At the HSE level, RbVBrCl$_4$ (space group #12) shows a highest V on-site moment magnitude within atom-centered spheres of 0.92 μB.
At the HSE level, Cs$_2$FeO$_4$ (cesium ferrate(VI)) (space group #62) shows a highest Fe on-site moment magnitude within atom-centered spheres of 1.47 μB.
According to HSE, BaV$_7$O$_9$ (barium vanadium oxide) (space group #123) has a highest V on-site moment magnitude within atom-centered spheres of 1.49 μB.
According to HSE, GaRhTaO6 (space group P42nm) has a highest Rh on-site moment magnitude within atom-centered spheres of 0.56 μB.
At the HSE level, La$_4$Co$_3$O$_{10}$ (lanthanum cobalt oxide) (space group #14) shows a highest Co on-site moment magnitude within atom-centered spheres of 2.24 μB.
According to HSE, BaNbV2O8 (space group P-3m1) has a highest V on-site moment magnitude within atom-centered spheres of 0.24 μB and a highest Nb on-site moment magnitude within atom-centered spheres of 0.23 μB.
According to HSE, VF4 (space group C2/c) has a highest V on-site moment magnitude within atom-centered spheres of 0.74 μB.
At the HSE level, BaVO$_3$ (barium vanadium oxide) (space group #20) shows a highest V on-site moment magnitude within atom-centered spheres of 0.82 μB.
At the HSE level, Rb$_2$LiUBr$_6$ (rubidium lithium uranium bromide) (space group #225) shows a highest U on-site moment magnitude within atom-centered spheres of 2.77 μB.
According to HSE, NaPbMnCl$_6$ (sodium lead manganese chloride) (space group #5) has a highest Mn on-site moment magnitude within atom-centered spheres of 3.78 μB.
At the HSE level, Cs$_3$Hg$_2$F$_9$ (cesium mercury fluoride) (space group #164) shows a highest Hg on-site moment magnitude within atom-centered spheres of 0.27 μB and a highest F on-site moment magnitude within atom-centered spheres of 0.23 μB.
According to HSE, NaPbFeO$_4$ (sodium lead iron oxide) (space group #26) has a highest Fe on-site moment magnitude within atom-centered spheres of 4.05 μB.
At the HSE level, BaPaMoO$_6$ (barium protactinium molybdenum oxide) (space group #163) shows a highest Mo on-site moment magnitude within atom-centered spheres of 0.53 μB.
Experimentally, Nd2CuO4 (I4/mmm) has an ordered moment of 0.46 μB (for Cu, 80 K, neutron powder diffraction). At the HSE level, T′-neodymium cuprate (remark: 4f moments left out) shows a highest Cu on-site moment magnitude within atom-centered spheres of 0.66 μB.
At the HSE level, CuCoMnO$_4$ (copper cobalt manganese oxide) (space group #91) shows a highest Mn on-site moment magnitude within atom-centered spheres of 2.91 μB and a highest Cu on-site moment magnitude within atom-centered spheres of 0.16 μB.
According to HSE, La8CuMn7O24 (space group Pm-3m) has a highest Mn on-site moment magnitude within atom-centered spheres of 3.45 μB and a highest Cu on-site moment magnitude within atom-centered spheres of 0.68 μB.
At the HSE level, Nb$_3$MoSeS$_7$ (space group #160) shows a highest Nb on-site moment magnitude within atom-centered spheres of 0.51 μB.
According to HSE, Pb$_2$CoPuO$_6$ (lead cobalt plutonium oxide) (space group #12) has a highest Co on-site moment magnitude within atom-centered spheres of 2.58 μB, a highest Pu on-site moment magnitude within atom-centered spheres of 2.16 μB and a highest O on-site moment magnitude within atom-centered spheres of 0.14 μB.
At the HSE level, Ba$_4$CoNbO$_8$ (barium cobalt niobium oxide) (space group #65) shows a highest Co on-site moment magnitude within atom-centered spheres of 3.03 μB and a highest O on-site moment magnitude within atom-centered spheres of 0.22 μB.
According to HSE, Rb$_3$Co$_2$F$_9$ (rubidium cobalt fluoride) (space group #5) has a highest Co on-site moment magnitude within atom-centered spheres of 3.11 μB and a highest F on-site moment magnitude within atom-centered spheres of 0.17 μB.
According to HSE, CoAm$_2$O$_4$ (cobalt americium oxide) (space group #2) has a highest Am on-site moment magnitude within atom-centered spheres of 5.43 μB, a highest Co on-site moment magnitude within atom-centered spheres of 2.50 μB and a highest O on-site moment magnitude within atom-centered spheres of 0.14 μB.
At the HSE level, La$_2$ZnMnO$_6$ (lanthanum zinc manganese oxide) (space group #12) shows a highest Mn on-site moment magnitude within atom-centered spheres of 2.62 μB.
At the HSE level, LuCu$_2$O$_4$ (lutetium copper oxide) (space group #15) shows a highest Cu on-site moment magnitude within atom-centered spheres of 0.70 μB.
At the HSE level, Ca$_2$CuO$_2$F$_2$ (space group #139) shows a highest Cu on-site moment magnitude within atom-centered spheres of 0.65 μB.